First-principles data

formula; symmetry; case; theory; calculated Eg^dir [eV]; observed
chalcopyrite CuAlS2; I-42d; at 4 GPa; M08-SO; 5.355; CuAlS2 (chalcopyrite, I-42d) at ambient pressure: band gap 3.5 eV
zinc-blende CdO; -; P = 6 GPa; AK13; 0.967; CdO (rocksalt, Fm-3m) at ambient pressure: smallest direct gap 2.3 eV (optical band gap)
RbYS2; R-3m; -; HSE; 3.989; -
Na3In2GaO6; P-31m; [0001] axis strained uniaxially by -1%; evGW0@r2SCAN; 4.412; -
AlSbO4; Cmcm; -; DD-r2SCANH; 4.580; -
CdHgZn4S6; P3m1; -; mBJ; 1.988; -
SrTiSi2O7; Cmcm; +0.75% uniaxial strain along [001]; GW (G₀W₀@HSE06); 7.457; -
TaNO; I41md; +0.75% biaxial strain in the (001) plane; HSE; 2.977; unstrained TaNO (C2/m): smallest direct gap 2.59 eV (powder, optical)